1. Hg₃TeSe₂ in Cmc2₁: DFT-r2SCAN volume 31.6 Å^3/atom
2. wurtzite CdTe in P63mc: optB88-vdW volume 36.6 Å^3/atom [experiment: CdTe (F-43m): volume 34.01 Å³/atom (diffraction)]
3. Zr₃Cu in Pm3̄m: DFT-r2SCAN volume 19.9 Å^3/atom
4. ordered Mg₀.₂Hg₀.₂Zn₀.₆Se in Imm2: DFT-PBEsol volume 24.4 Å^3/atom
5. Hf2Ti4NiSb in Pm, -0.8% biaxial strain in the (100) plane: DFT-HSE06 volume 17.4 Å^3/atom
6. CsCl-type iron monoaluminide, (111) in-plane biaxial strain of -0.8%: rev-vdW-DF2 volume 11.5 Å^3/atom [experiment: unstrained FeAl (Pm-3m): volume 12.32 Å³/atom (diffraction)]
7. InBiSe₂ in R3m, uniaxial strain ∥ [11̄00]: +1.5%: DFT (LDA) volume 27.6 Å^3/atom
8. Fe₆BSi₂ in P6̄2m: SOGGA volume 10.3 Å^3/atom
9. BaSnCuSe3 in P21/m: DFT-PBEsol volume 26.2 Å^3/atom
10. V₃B₂ in P4/mbm, (001) in-plane biaxial strain of +0.8%: DFT-r2SCAN volume 9.9 Å^3/atom [experiment: unstrained V3B2 (P4/mbm): volume 10.02 Å³/atom (diffraction)]
11. SbPbF7 in P-1: rVV10 volume 14.2 Å^3/atom
12. BaLaTi2N5 in P4/mmm: WC volume 14.0 Å^3/atom
13. ZrCo₅ in F4̄3m: DFT-r2SCAN volume 12.7 Å^3/atom
14. V₃B₄ in Immm, uniaxial strain ∥ [001]: -3%: MACE-MPA-0 (machine-learned potential) volume 8.5 Å^3/atom [experiment: unstrained V3B4 (Immm): volume 8.62 Å³/atom (295 K, diffraction)]
15. Eu3Fe2C6 in P63/m: PBE+U volume 13.9 Å^3/atom
16. LaLuO3 in P3m1: SevenNet-0 (machine-learned potential) volume 14.8 Å^3/atom
17. MnF₆ in R3̄: rVV10 volume 12.0 Å^3/atom
18. CoNiAgSb4 in C2/m, -0.5% biaxial strain in the (010) plane: DFT-PBEsol volume 19.9 Å^3/atom
19. KAlTe₂ in C2/c: SevenNet-l3i5+D3(BJ) (machine-learned potential) volume 34.5 Å^3/atom
20. LaHgSbS in R-3m, -1.2% biaxial strain in the (0001) plane: DFT-PBEsol volume 27.5 Å^3/atom
21. C3H9ClSi in P21/m: r2SCAN+rVV10+SOC volume 10.8 Å^3/atom [experiment: volume 11.72 Å³/atom (157 K, diffraction)]
22. V2B in I4/mcm, at 10 GPa: DFT-r2SCAN volume 10.1 Å^3/atom
23. MgPb3Hg2Te6 in C2: DFT-PBEsol volume 40.0 Å^3/atom
24. CaWO4 in P2/c: DFT-HSE06 volume 13.0 Å^3/atom [experiment: CaWO4 (I41/a): volume 13.04 Å³/atom (298 K, diffraction)]
25. LiKSO4 in I-4: B1WC volume 15.6 Å^3/atom [experiment: LiKSO4 (P63): volume 14.12 Å³/atom (diffraction)]
26. Hf₂RuIr in Fm3̄m: DFT-r2SCAN (remark: doubtful) volume 17.1 Å^3/atom
27. GdGaO3 in Pm-3m: MACE-MPA-0 (machine-learned potential) volume 11.5 Å^3/atom
28. CsCu₂P in I4₁/amd, external pressure of 0.5 GPa: PET-MAD-S 1.6 (machine-learned potential) volume 29.3 Å^3/atom
29. Ag8In3Sn in R3m, +3% uniaxial strain along [0001]: DFT-PBEsol volume 19.7 Å^3/atom
30. FeTi₂Si₂ in C2/m, (001) in-plane biaxial strain of -3%: PET-OMat-S (machine-learned potential) volume 13.5 Å^3/atom
31. BaSrPt₂Al₃ in Cm: DFT-r2SCAN volume 23.2 Å^3/atom
32. NiCu₂Sn₄ in R3̄m, (0001) in-plane biaxial strain of -3%: MACE-MPA-0 (machine-learned potential) volume 19.6 Å^3/atom